Simulation summary

Mg6Pd2Zn (P-3m1, no. 164), tin-for-magnesium substitution (next to 3 Mg, 3 Pd and 1 Zn), sublattice concentration 1/24
functional: DFT (r2SCAN)
lattice constant a: 4.626 Å
lattice constant c: 8.670 Å
mean distance from the doped site to its 7 nearest neighbours: 2.836 Å
change in volume per atom: 0.518 %

LiPd2 (Fd-3m, no. 227)
functional: DFT (r2SCAN)
lattice constant a: 7.345 Å

CdHg2Zn3Se6 (Pmm2, no. 25)
functional: DFT (r2SCAN)
lattice constant a: 4.155 Å
lattice constant b: 4.158 Å
lattice constant c: 17.95 Å

Tl2TcF6 (P-3m1, no. 164)
functional: DFT (r2SCAN)
lattice constant a: 5.963 Å
lattice constant c: 4.733 Å

SrTa4O11 (P6_322, no. 182), cadmium-for-tantalum substitution (site 2 of 2), sublattice concentration 1/8
functional: DFT (r2SCAN)
lattice constant a: 6.352 Å
lattice constant c: 12.33 Å
mean distance from the doped site to its 6 nearest neighbours: 2.142 Å
change in volume per atom: 1.644 %

Sc12In3Sn (P4/mmm, no. 123), lead-for-indium substitution (site 1 of 2), sublattice concentration 1/6
functional: DFT (r2SCAN)
lattice constant a: 4.525 Å
lattice constant c: 18.10 Å
mean distance from the doped site to its 12 nearest neighbours: 3.219 Å
change in volume per atom: 0.231 %

MgAl2O4 spinel (Fd-3m, no. 227), indium-for-magnesium substitution, sublattice concentration 1/8
functional: DFT (r2SCAN)
lattice constant a: 8.140 Å
mean distance from the doped site to its 4 nearest neighbours: 2.105 Å
change in volume per atom: 2.070 %

CsCaCO3F (P-62m)
functional: DFT (r2SCAN)
lattice constant a: 9.300 Å
lattice constant c: 4.558 Å
experimental value: a = 9.3, c = 4.54 Å

Zr6VSb2 (P31m, no. 157)
functional: DFT (r2SCAN)
lattice constant a: 7.764 Å
lattice constant c: 3.768 Å

RbMnSe2 (I-4m2)
functional: DFT (PBEsol)
lattice constant a: 3.936 Å
lattice constant c: 13.86 Å

Pd9AgBi2 (P4/mmm, no. 123), cobalt-for-palladium substitution (site 2 of 4), sublattice concentration 1/18
functional: DFT (r2SCAN)
lattice constant a: 4.043 Å
lattice constant c: 12.16 Å
mean distance from the doped site to its 12 nearest neighbours: 2.874 Å
change in volume per atom: -0.310 %

Hf2TaSSe5, bismuth-for-tantalum substitution in a sheet, sublattice concentration 1/5
functional: DFT (r2SCAN)
lattice constant a: 3.709 Å
lattice constant b: 19.36 Å
height between the outermost atoms: 3.304 Å
mean distance from the doped site to its 6 nearest neighbours: 2.862 Å
change in area per atom: 3.277 %

RaGa2Br6, sheet
functional: DFT (PBEsol)
lattice constant a: 7.628 Å
height between the outermost atoms: 4.314 Å

Cd6S5Se (P-4m2, no. 115), indium-for-cadmium substitution (site 1 of 3), sublattice concentration 1/12
functional: DFT (r2SCAN)
lattice constant a: 4.215 Å
lattice constant c: 17.82 Å
mean distance from the doped site to its 4 nearest neighbours: 2.576 Å
change in volume per atom: 1.445 %

VOF2 (Pnn2, no. 34), chlorine-for-oxygen substitution, sublattice concentration 1/8
functional: DFT (r2SCAN)
lattice constant a: 5.385 Å
lattice constant b: 7.408 Å
lattice constant c: 5.202 Å
mean distance from the doped site to its nearest neighbour: 2.318 Å
change in volume per atom: 0.757 %

UPt5 (F-43m)
functional: DFT (PBEsol)
lattice constant a: 7.388 Å
experimental value: a = 7.421 Å (AuBe5 type)

Sb3Te2S (P-3m1, no. 164), phosphorus-for-antimony substitution (site 2 of 3), sublattice concentration 1/18
functional: r2SCAN+D3(BJ)
lattice constant a: 4.155 Å
lattice constant c: 24.05 Å
mean distance from the doped site to its 6 nearest neighbours: 2.901 Å
change in volume per atom: -0.678 %

GaAl3P2Sb2 (Amm2, no. 38), lead-for-gallium substitution, sublattice concentration 1/4
functional: DFT (r2SCAN)
lattice constant a: 4.118 Å
lattice constant b: 8.343 Å
lattice constant c: 11.73 Å
mean distance from the doped site to its 4 nearest neighbours: 2.821 Å
change in volume per atom: 2.454 %

LiNbO3-type MgTiO3 (R3c, no. 161), palladium-for-titanium substitution, sublattice concentration 1/8
functional: hybrid DFT (HSE06)
lattice constant a: 5.065 Å
lattice constant c: 13.67 Å
mean distance from the doped site to its 3 nearest neighbours: 1.984 Å
change in volume per atom: 0.001 %

NbIr3 (Pm-3m, no. 221), titanium-for-iridium substitution, sublattice concentration 1/24
functional: DFT (r2SCAN)
lattice constant a: 3.906 Å
mean distance from the doped site to its 12 nearest neighbours: 2.776 Å
change in volume per atom: 0.494 %

Hf2Ir2CoNiGa2 (P-4m2, no. 115)
functional: DFT (PBEsol)
lattice constant a: 4.351 Å
lattice constant c: 6.155 Å
density: 14.23 g/cm³
mean distance to the nearest neighbour: 2.663 Å
mean distance from Ga to its 8 nearest neighbours: 2.665 Å

MgPtIn (F-43m)
functional: DFT (r2SCAN)
lattice constant a: 6.318 Å
density: 8.803 g/cm³
mean distance to the nearest neighbour: 2.736 Å
shortest distance between two atoms: 2.736 Å

1T-PtSe2
functional: r2SCAN+D3(BJ)
lattice constant a: 3.730 Å
lattice constant c: 5.226 Å
experimental value: a = 3.728, c = 5.081 Å (Cd(OH)2 type, 293 K, X-ray powder diffraction)

Ti3TaSn2 (P-3m1, no. 164)
functional: DFT (r2SCAN)
lattice constant a: 4.687 Å
lattice constant c: 5.713 Å

Co4Pt3Pd (P4/mmm)
functional: DFT (PBEsol)
lattice constant a: 2.653 Å
lattice constant c: 14.64 Å

ZnTe, sulfur-for-tellurium substitution, 12.5% S doping
functional: hybrid DFT (HSE06)
lattice constant a: 6.060 Å
mean distance from the doped site to its 4 nearest neighbours: 2.449 Å
change in volume per atom: -4.144 %

Ba2IrO6 (P63mc), Pt substituting for Ir, 1 in 4
functional: DFT (r2SCAN)
lattice constant a: 5.727 Å
lattice constant c: 9.299 Å
mean distance from the doped site to its 6 nearest neighbours: 1.913 Å
change in volume per atom: 0.180 %

3R-AgGaO2, lead-for-gallium substitution, sublattice concentration 1/13
functional: DFT (r2SCAN)
lattice constant a: 3.018 Å
lattice constant c: 18.77 Å
mean distance from the doped site to its 6 nearest neighbours: 2.204 Å
change in volume per atom: 3.065 %

Ru2B3 (P6_3/mmc, no. 194), aluminum-for-boron substitution (6-fold site), sublattice concentration 1/24
functional: DFT (r2SCAN)
lattice constant a: 2.930 Å
lattice constant c: 12.89 Å
mean distance from the doped site to its 6 nearest neighbours: 2.324 Å
change in volume per atom: 2.427 %

Ga7AlSe6S2 (P3m1, no. 156), tellurium-for-sulfur substitution (next to 3 Ga), sublattice concentration 1/6
functional: r2SCAN+D3(BJ)
lattice constant a: 3.728 Å
lattice constant c: 32.20 Å
mean distance from the doped site to its 3 nearest neighbours: 2.634 Å
change in volume per atom: 1.871 %

SrGaSi (I4_1md, no. 109)
functional: DFT (r2SCAN)
lattice constant a: 4.393 Å
lattice constant c: 14.66 Å

Sr4Al6O12S (I-43m), Sn substituting for Al, 1 in 12
functional: DFT (r2SCAN)
lattice constant a: 9.332 Å
mean distance from the doped site to its 4 nearest neighbours: 2.048 Å
change in volume per atom: 1.900 %